Calculated properties

Q: What does r²SCAN give for V2HfBaO8 (C2/m, No. 12)?
A: The maximum phonon frequency ω_max at the Gamma point (no NAC) is 970 1/cm, the position of the strongest Raman peak between 700 and 1400 cm⁻¹ is 939 1/cm, the Raman efficiency of the most intense line between 700 and 1400 cm⁻¹ is 238.8 10⁻⁹ per cm and steradian, the total Raman scattering efficiency in the 700–1400 cm⁻¹ range (excluding LO modes) is 409.0 10⁻⁹ per cm and steradian and the Raman area ratio A_peak/A_total (strongest peak within 700–1400 cm⁻¹ over full spectrum) is 27 %.

Task: estimate the r²SCAN result for potassium sodalite (Al3K4Si3O12Cl).
Answer: electronic part of the relative permittivity at the r²SCAN level 2.20

Q: What does rev-vdW-DF2 give for Na2O (Fm-3m, No. 225)?
A: The volume is 14 Å³ per atom.
Experiment gives Na2O (Fm-3m) a volume of 14.25 Å³/atom (diffraction).

Task: estimate the HSE06 result for AgP2 (P21/c, No. 14).
Answer: magnetic moment 0.0 μB/atom